Computed values

With PBE, we obtain for YZnIn in Imma (+1.5% uniaxial strain along [010]) a longest distance from In to its first shell of neighbours of 3.401 Å and a mean transverse strain of -0.336 %. With PBE, we obtain for SrKCO3F in P-6m2 (+2% biaxial strain in the (0001) plane, other dimensions held) a calculated band gap of 3.97 eV. When unstrained SrKCO3F (P-6m2) is measured, the optical gap is 6.36 eV (single crystal, UV transmission cut-off wavelength).